Simulation summary

## Al2Ga2SbAs3 [Cmm2]
PET-OMat-S (machine-learned potential) results
G_H: 36.31 GPa
Young's modulus E in the Hill approximation: 89.96 GPa
highest Γ-point phonon frequency of the simulation cell: 346.2 cm-1
excess enthalpy over a mechanical mixture of P4̄3m Al₄SbAs₃ and P4̄3m Ga₄SbAs₃: 0.657 meV atom⁻¹
Hill-averaged Poisson ratio: 0.239
Vickers hardness (empirical model): 5.483 GPa

## lanthanum lutetium oxide (LaLuO₃) [#156]
DFT (PBE) results
formation energy: -3.4 eV per atom

## L12 Pd3Fe [Pm-3m], (111) surface, 6.6 Å film
DFT (PBEsol) results
specific surface energy: 1.8 J/m2

## graphite (carbon) [#194], atomically thin sheet, 3-layer slab
SCAN results
calculated energy band gap: 0.0 eV
experiment: C (P63/mmc): band gap = 0.0 eV (film, 1 layer, electrical transport in field-effect transistors)

## Nb₂TaN₃ [#155], (101̄0) slab, t_film = 7.4 Å
DFT (r2SCAN) results
specific surface energy: 3.3 J/m2

## K2NiF4-type cesium tetrachlorocadmate
hybrid DFT (HSE06) results
calculated energy band gap: 4.5 eV
experiment: Cs2CdCl4 (Ruddlesden-Popper n=1, I4/mmm): optical gap = 4.91 eV (nanostructure, 11 nm, diffuse reflectance UV-vis)

## GaIn₂N₃ [#156], Cd incorporated on the In sublattice (CdIn) (site 1 of 4), 25% Cd doping
DFT (PBE) results
remark: doubtful
net spin magnetic moment per cell: 0.164 μ_B
largest on-site spin moment: 0.108 μ_B

## alpha-titanium tribromide, atomically thin sheet, 2-layer slab
PBE+D3(BJ) results
density of states within about 0.2 eV of the Fermi energy: 0.733 states/eV per atom
spin polarization ratio near the Fermi energy: 99.99 %
largest on-site spin moment: 0.854 μ_B

## ordered GaSe₀.₆₂₅S₀.₃₇₅, neutral vacancy on the Ga sublattice (VGa) (site 1 of 8) in a sheet, calculated in a cell of 32 atoms
PBEsol+D3(BJ) results
remark: doubtful
work function φ: 5.9 eV

## BiSb₃SeTe₅ [#8], neutral vacancy on the Te sublattice (VTe) (site 4 of 5), 30 atoms per supercell, pure elements as reference
DFT (r2SCAN) results
remark: doubtful: it includes the strain energy of another functional's geometry
ΔE_f: 1.4 eV

## SnGeSSe [#160]
r2SCAN0 results
remark: doubtful
calculated largest energy gap near the Fermi level: 0.469 eV
calculated gap between the highest occupied and lowest unoccupied levels: 0.469 eV

## Ga₂CO [#160], (112̄0) slab, t_film = 4.9 Å
DFT (PBEsol) results
specific surface energy: 1.4 J/m2

## LuN [Fm-3m], (110) surface, 10.1 Å film
r2SCAN+rVV10 results
remark: doubtful: it includes the strain energy of another functional's geometry
specific surface energy: 3.0 J/m2

## MgCd3S2Se2 [Cm], (010) surface, 8.4 Å film
DFT (PBE) results
ionization potential: 6.0 eV

## ZnCd₂Te₃ [#156], (112̄0) slab, t_film = 6.8 Å
DFT (PBE) results
E_vac − E_CBM: 3.8 eV

## tetrataenite (FeNi), (110) slab, t_film = 7.0 Å
DFT (PBE) results
density of states within about 0.2 eV of the Fermi energy: 1.031 states/eV per atom
largest on-site spin moment: 2.989 μ_B